Within DFT (r2SCAN), the lanthanum titanium nitride La2TiN3 (Immm) is found to have a formation energy of -1.55 eV per atom.
Interstitial H in monoclinic ZrO2 (P21/c) was studied in DFT (r2SCAN), where its volume that one added H atom takes up equals 2.3 Å³ and its change of the cell's net moment with one H atom added equals 0.00 μB.
Within r²SCAN+rVV10, Ga8Sb7N (F-43m) is found to have a bulk modulus of 59 GPa.
Within RPBE, a (0001)-oriented surface of lanthanum platinum boride LaPt6B2 (P6/mmm) (slab: large) is found to have an adsorption energy of O by RPBE of 0.62 eV, an adsorption energy of CO by RPBE of -1.65 eV and an adsorption energy of O less that of CO by RPBE of 2.276 eV.
Within hybrid DFT (HSE06), MgGeP2 (I-42d) is found to have a calculated band gap of 2.10 eV. As measured, MgGeP2 (sphalerite, F-43m) has a band gap of 2.0 eV.
Within DFT (r2SCAN), Mg2PN3 (Cmc21) is found to have a volume of 10.7 Å³ per atom. Experimentally, Mg2PN3 (Cmc21) has a volume of 10.87 Å³/atom (diffraction).
Within r²SCAN+rVV10, La9Bi5O5 (P4/n) is found to have a bulk modulus of 69 GPa.
Within a learned potential, on slabs that it relaxed and DFT didn't, the manganese palladium germanide MnPdGe (P-62m) (face: (1 1 0)) is found to have a mean surface energy of the equilibrium shape, from slabs that a learned potential relaxed and DFT didn't of 1.40 J/m², a share of the equilibrium shape on its main form of face, from slabs that a learned potential relaxed and DFT didn't of 50 %, a flatness of the equilibrium shape, from slabs that a learned potential relaxed and DFT didn't of 1.08, an elongation of the equilibrium shape, from slabs that a learned potential relaxed and DFT didn't of 1, a sphericity of the equilibrium shape, from slabs that a learned potential relaxed and DFT didn't of 0.96 and a share of the equilibrium shape on {110}, from slabs that a learned potential relaxed and DFT didn't of 13 %.
GaV3O9 (P21/m) was studied in HSE06 with spin-orbit coupling where it matters, over all directions, where its electron effective mass equals 1.20 electron masses.
A (0001)-oriented surface of zirconium molybdenum oxide ZrMo2O8 (P-3m1) was studied in DFT (r2SCAN), where its ionization energy equals 9.19 eV.
Within r²SCAN+rVV10, the zirconium antimonide Zr5Sb3 (P63/mcm) (remark: the magnetic order is undecided) is found to have a magnetic moment of 0.16 μB per atom.
the hafnium chloride HfCl (R-3m) was studied in DFT (r2SCAN), where its volume equals 22.6 Å³ per atom.
the rubidium titanium niobium oxide RbTi3NbO9 (Pmn21) was studied in DFT (r2SCAN), where its bulk modulus equals 137 GPa.
the scandium gallium oxide ScGaO3 (P63cm) was studied in DFT (r2SCAN), where its volume equals 10.9 Å³ per atom.
Within r²SCAN+U+rVV10, pyrophanite (MnTiO3) (R-3) is found to have a formation energy of -2.85 eV per atom. In experiments on it, the formation enthalpy is -1358.5 kJ/mol (298 K).
Mn16Cr7RhO32 (P-1) was studied in hybrid DFT (HSE06), where its formation energy equals -2.07 eV per atom.